We ran r²SCAN on CsScHgF6 (P312, trigonal) and found that its lattice constant a is 5.936 Å and its unit-cell parameter c is 6.196 Å.
We ran HSE on YSc4GaN6 (P3m1, trigonal) and found that its lattice constant a is 3.203 Å, its unit-cell parameter c is 15.51 Å, its density ρ is 5.091 g/cm3, its mean distance to the closest neighbouring atom is 2.240 Å and its mean separation ⟨d⟩ between gallium and its 6 closest neighbors is 2.187 Å.
We ran r²SCAN on substitutional lead on the zirconium site in ZrNb2CN2 (P-3m1, trigonal) (site fraction 1/4) and found that its lattice constant a is 3.225 Å, its unit-cell parameter c is 7.832 Å, its average distance from the impurity site to the 6 nearest atoms is 2.437 Å and its ΔV_atom/V_atom is 3.510 %.
We ran HSE on substitutional germanium on the selenium site in wurtzite zinc selenide (site fraction 1/18) and found that its lattice constant a is 4.018 Å, its unit-cell parameter c is 6.669 Å, its average distance from the impurity site to the 4 nearest atoms is 2.530 Å and its ΔV_atom/V_atom is 0.546 %.
We ran r²SCAN on CrFeNi14 (P4/mmm, tetragonal) and found that its lattice constant a is 4.956 Å and its unit-cell parameter c is 7.006 Å.
We ran r²SCAN on TiNbCSn (P-6m2, hexagonal) and found that its lattice constant a is 3.177 Å and its unit-cell parameter c is 13.98 Å.
We ran r²SCAN on CaMg8Y3 (P3m1) and found that its lattice constant a is 6.089 Å and its unit-cell parameter c is 9.924 Å.
When substitutional tungsten on the copper site in delafossite YCuO2 (R-3m, rhombohedral) (site fraction 1/13) is calculated with r²SCAN, the lattice constant a is 3.524 Å, the unit-cell parameter c is 16.99 Å, the average distance from the impurity site to the 2 nearest atoms is 1.870 Å and the ΔV_atom/V_atom is -0.546 %.
We ran r²SCAN on substitutional tin on the cadmium site in wurtzite cadmium telluride (site fraction 1/18) and found that its lattice constant a is 4.648 Å, its unit-cell parameter c is 7.660 Å, its average distance from the impurity site to the 4 nearest atoms is 3.064 Å and its ΔV_atom/V_atom is 1.571 %.
We ran r2SCAN+D3(BJ) on substitutional phosphorus on the selenium site (next to 2 Mo and 1 Ta) in TaMoSe4 (Pmma, orthorhombic) (site fraction 1/16) and found that its lattice constant a is 12.83 Å, its lattice constant b is 3.374 Å, its unit-cell parameter c is 5.866 Å, its average distance from the impurity site to the 3 nearest atoms is 2.396 Å and its ΔV_atom/V_atom is -0.792 %.
When Mg2Zr2Cd (I4/mmm, tetragonal) is calculated with r²SCAN, the lattice constant a is 3.169 Å, the unit-cell parameter c is 21.78 Å, the density ρ is 5.217 g/cm3, the mean distance to the closest neighbouring atom is 3.108 Å and the mean separation ⟨d⟩ between cadmium and its 12 closest neighbors is 3.122 Å.
When Mg substituting for Al (next to 8 Al and 4 Rh) in Rh2Al5 (P63/mmc) (1 in 20) is calculated with r²SCAN, the lattice constant a is 7.903 Å, the unit-cell parameter c is 7.898 Å, the average distance from the impurity site to the 12 nearest atoms is 2.854 Å and the ΔV_atom/V_atom is 0.770 %.
When Be2Si2NAs3 (C2, monoclinic) is calculated with r²SCAN, the lattice constant a is 11.02 Å, the lattice constant b is 5.055 Å, the unit-cell parameter c is 5.024 Å, the density ρ is 4.157 g/cm3, the mean distance to the closest neighbouring atom is 1.982 Å and the mean separation ⟨d⟩ between nitrogen and its 4 closest neighbors is 1.806 Å.
We ran r²SCAN on substitutional lanthanum on the barium site in Ba2Pt4Ga3Sb (C222, orthorhombic) (site fraction 1/6) and found that its lattice constant a is 6.438 Å, its lattice constant b is 6.566 Å, its unit-cell parameter c is 10.18 Å, its average distance from the impurity site to the 18 nearest atoms is 3.469 Å and its ΔV_atom/V_atom is -1.038 %.
We ran GGA-PBEsol on BaMgSnAs2 (Cc, monoclinic) and found that its lattice constant a is 4.541 Å, its lattice constant b is 16.91 Å and its unit-cell parameter c is 7.129 Å.
We ran r2SCAN+D3(BJ) on VSn2S6 (R-3, rhombohedral) and found that its lattice constant a is 6.227 Å, its unit-cell parameter c is 17.16 Å, its density ρ is 4.156 g/cm3, its mean distance to the closest neighbouring atom is 2.423 Å and its mean interlayer spacing ⟨d⟩ is 5.719 Å.
We ran r²SCAN on a substitutional copper atom in ruthenium (Ru) (Fm-3m, cubic) (site fraction 1/27) and found that its lattice constant a is 3.780 Å, its average distance from the impurity site to the 12 nearest atoms is 2.703 Å and its ΔV_atom/V_atom is -0.324 %.
When substitutional cadmium on the magnesium site in Mg2MoPd9 (P4/mmm, tetragonal) (site fraction 1/8) is calculated with r²SCAN, the lattice constant a is 3.908 Å, the unit-cell parameter c is 11.90 Å, the average distance from the impurity site to the 12 nearest atoms is 2.822 Å and the ΔV_atom/V_atom is 0.409 %.
When YPd3AuB (P-31m, trigonal) is calculated with r²SCAN, the lattice constant a is 5.448 Å and the unit-cell parameter c is 7.614 Å.
We ran r²SCAN on Fe2Ni7 (P-31m, trigonal) and found that its lattice constant a is 4.303 Å and its unit-cell parameter c is 6.065 Å.
When substitutional bismuth on the lead site (site 1 of 2) in KTlPb2Br6 (R3, rhombohedral) (site fraction 1/6) is calculated with r²SCAN, the lattice constant a is 8.018 Å, the unit-cell parameter c is 20.89 Å, the average distance from the impurity site to the 6 nearest atoms is 3.004 Å and the ΔV_atom/V_atom is 0.472 %.
We ran HSE on potassium cuprate(III) (KCuO2) (Cmcm, orthorhombic) and found that its lattice constant a is 4.489 Å, its lattice constant b is 11.65 Å, its unit-cell parameter c is 5.378 Å, its density ρ is 3.180 g/cm3, its mean distance to the closest neighbouring atom is 2.026 Å and its minimum nearest-neighbour distance is 1.810 Å. In the lab, it shows a = 4.374 Å (powder, time-of-flight neutron diffraction, on the paper's own axes).
When substitutional germanium on the tantalum site in baddeleyite-type TaNO (site fraction 1/8) is calculated with r²SCAN, the lattice constant a is 4.978 Å, the lattice constant b is 5.005 Å, the unit-cell parameter c is 5.196 Å, the average distance from the impurity site to the 7 nearest atoms is 2.078 Å and the ΔV_atom/V_atom is -0.576 %.
When LaAg2Al2 (Fmmm, orthorhombic) is calculated with r²SCAN, the lattice constant a is 6.176 Å, the lattice constant b is 6.167 Å, the unit-cell parameter c is 11.30 Å, the density ρ is 6.307 g/cm3, the mean distance to the closest neighbouring atom is 2.770 Å and the mean separation ⟨d⟩ between lanthanum and its 16 closest neighbors is 3.474 Å.